Simulation summary

Compound  Space group  System  Method  Remark  Result  lab value
ScCuOS  P4/nmm  -  DFT-HSE06  -  calculated least direct gap 2.66 eV  -
epsilon-cadmium(II) iodate  -  -  DFT-HSE06  -  calculated least direct gap 4.75 eV  -
ZnB2Se4  I-4  -  r²SCAN+rVV10  -  volume 18.4 Å³ per atom  -
Li2ZrHgCd2  P4/mmm  -  DFT-r2SCAN  -  formation energy -0.25 eV per atom  -
ZnSe2O4  P2_1/c  -  r²SCAN+rVV10  -  net magnetic moment 0.00 μB per atom  -
Zr3Te4  Pm  -  r²SCAN+D4  -  volume 27.1 Å³ per atom  -
Na2O2  P63/mmc  -  DFT-r2SCAN  without LO-TO splitting  highest zone-center phonon frequency 782 cm⁻¹  Na2O2 (P-62m): highest zone-centre phonon = 793 cm⁻¹ (powder, Raman spectroscopy)
Zn2KRb2F7  I4/mmm  -  r²SCAN+rVV10  -  static dielectric constant 6.7  -
Pb(SCN)2  C2/c  -  r²SCAN+rVV10  -  formation energy 0.04 eV per atom  formation enthalpy = 115.06 kJ/mol
Pr2O2Se  P-3m1  -  DFT-r2SCAN  -  density 6.47 g/cm³; energy above competing phases -121 meV/atom  density = 6.65 g/cm³ (hexagonal)
Sb2SeS2  R3m  -  r²SCAN+rVV10  -  net magnetic moment 0.00 μB per atom  -
GaInS3  R3m  start: HSE06  G₀W₀@HSE06 (with r²SCAN's spin-orbit coupling added)  -  least direct gap by G0W0 from HSE06 with spin-orbit coupling 2.46 eV; excess of the least direct gap over the band gap by G0W0 from HSE06 with spin-orbit coupling 0.02 eV  -
TaICl6  C2  -  DFT-HSE06  -  calculated band gap 2.74 eV  -
Ga2Ba5Se8  Cmce  -  r²SCAN+rVV10  -  net magnetic moment 0.00 μB per atom  -
InScS2Cl2  Pmmn  -  DFT-r2SCAN  or more  electron mass in the heaviest direction 50 mₑ; hole mass in the heaviest direction 50 mₑ  -
RbTlH2S2  Pm  -  a calculation of effective masses (r²SCAN on HSE06's structure, without spin-orbit coupling)  -  mean hole mass in r2SCAN 0.52 mₑ; density-of-states mass of the electrons 0.62 mₑ; electron mass in the lightest direction 0.32 mₑ; electron mass in the heaviest direction 1.85 mₑ; electrons' distance to the next band at their edge 1.11 eV; density-of-states mass of the holes 0.52 mₑ  -